With MS-B86bl, we obtain for Ti2Au intermetallic (space group I4/mmm) a V/N of 17.0 Å^3/atom.

With r2SCAN, we obtain for InBN2 (space group I-42d) an electron band mass of 0.32 m_0.

With r2SCAN, we obtain for ordered Mo0.75W0.25N (space group P-6m2) (under uniaxial strain of +1.6% in the [11-20] direction, other dimensions fixed) a theoretical electronic band gap of 0.00 eV.

With r2SCAN, we obtain for CaMg2AsBi (space group P3m1) (remark: without LO-TO splitting) an ω_max(Γ) of 267 cm^-1.

With r²SCAN+D3(BJ), we obtain for C6N4 (space group P21/c) (at 1.5 GPa) a lattice parameter a of 6.656 Å, a b-axis length of 5.806 Å, a length of lattice vector c of 9.121 Å, a theoretical density of 1.567 g/cm3, an average nearest-neighbor distance of 1.195 Å and a shortest C nearest-neighbour distance of 1.152 Å. Experiment gives C6N4 (P21/c) b = 6.214 Å (295 K, diffraction, on the paper's own axes).

With optB88-vdW, we obtain for Lu6TaO12 (lutetium tantalum oxide) (space group R-3) (remark: doubtful: it includes the strain energy of another functional's geometry) a ΔEf of -3.68 eV per atom.

With r2SCAN, we obtain for cubic Laves phase Co2Nb a lattice parameter a of 6.674 Å, a theoretical density of 9.418 g/cm3 and an average nearest-neighbor distance of 2.495 Å. In experiments on it, a = 6.758 Å (C15 Cu2Mg type).

Calculations on K2AuI (space group Fm-3m) with rSCAN yield an electron band mass of 0.42 m_0.

With r2SCAN, we obtain for CoPdO2 delafossite ((0001) plane strained biaxially by +2.4%, remaining dimensions unchanged) an average nearest-neighbor distance of 1.943 Å, a shortest O nearest-neighbour distance of 1.919 Å and a distance from oxygen to the furthest atom in its first coordination sphere of 2.014 Å.

With PBEsol, we obtain for PbMgSnSe3 (lead magnesium tin selenide) (space group Imm2) a V/N of 25.3 Å^3/atom.

With r2SCAN, we obtain for GeSi10C (space group P3m1) (remark: without LO-TO splitting) an ω_max(Γ) of 736 cm^-1.

Calculations on LiFeHf2O6 (space group R3) (on the lattice of LiFeTi2O6) with PBEsol+SOC yield a largest on-site spin moment of 0.936 Bohr magnetons and a magnitude of the largest atomic orbital magnetic moment of 0.133 Bohr magnetons.

With PBEsol, we obtain for sodium manganese trichloride (NaMnCl3) (space group R-3) ((11-20) in-plane biaxial strain of +1.5%) a V/N of 23.1 Å^3/atom. In the lab, unstrained NaMnCl3 (R-3) shows a volume of 23.36 Å³/atom (diffraction).

With PBEsol+DMFT, we obtain for TaTiVSi6 (tantalum titanium vanadium silicide) (space group Fmm2) a largest long-lived d-shell local moment in the paramagnetic state of 0.179 Bohr magnetons, a largest instantaneous d-shell magnetic moment of 1.847 Bohr magnetons and a quasi-particle mass in units of the bare band mass of 1.109.

With HSE06, we obtain for Y2Pt2In intermetallic (space group Immm) a V/N of 21.9 Å^3/atom.

With PBEsol, we obtain for Ti2PdAg (space group Fm-3m) a lowest optical phonon frequency at Γ (imaginary shown as negative) of 64.22 cm^-1.

Calculations on Zn3Cd4S5Te2 (space group R3m) (at 4.5 gigapascals) with HISS yield a V/N of 23.5 Å^3/atom.

With HSE06, we obtain for CaMgRh2O2 (calcium magnesium rhodium oxide) (space group Fmmm) (remark: without LO-TO splitting) an ω_max(Γ) of 710 cm^-1.

With HSE06, we obtain for Sn4GeS5 (space group I4) a ΔEf of -0.31 eV per atom.

Calculations on CSi2 (space group I4_1/amd) with HSE06 yield an electronic DOS in a window of about ±0.2 eV centered on the Fermi energy of 0.078 states/eV per atom.

Calculations on LaCoAl5 (space group P4/mmm) with PBEsol yield an electronic DOS in a window of about ±0.2 eV centered on the Fermi energy of 0.283 states/eV per atom, a shear modulus (VRH average) of 66.98 GPa, a Young's modulus (Voigt–Reuss–Hill average) of 161.1 GPa, a C11 of 184.3 GPa, a C12 of 45.14 GPa and a C13 of 39.29 GPa.

Calculations on BaCoF6 (barium cobalt fluoride) (space group R-3m) with PBEsol (remark: doubtful) yield a C44 of 17.72 GPa, a νH of 0.319, a longitudinal acoustic velocity (polycrystalline average) of 4.269 km/s, a transverse sound velocity vt of the polycrystalline aggregate of 2.199 km/s and a Debye temperature (elastic) of 309.3 K.

With HSE06, we obtain for Sr2InRh3O8 (strontium indium rhodium oxide) (space group R3m) a V/N of 14.0 Å^3/atom.

Calculations on Nb2PtNi intermetallic (space group I4/mmm) with PBEsol yield a C13 of 173.2 GPa, a C33 of 384.0 GPa, a C44 of 139.4 GPa, a ħω_p (directional average) of 6.420 eV, a ħω_p,ab of 6.533 eV and a bare c-axis plasma frequency ωp,c of 6.186 eV.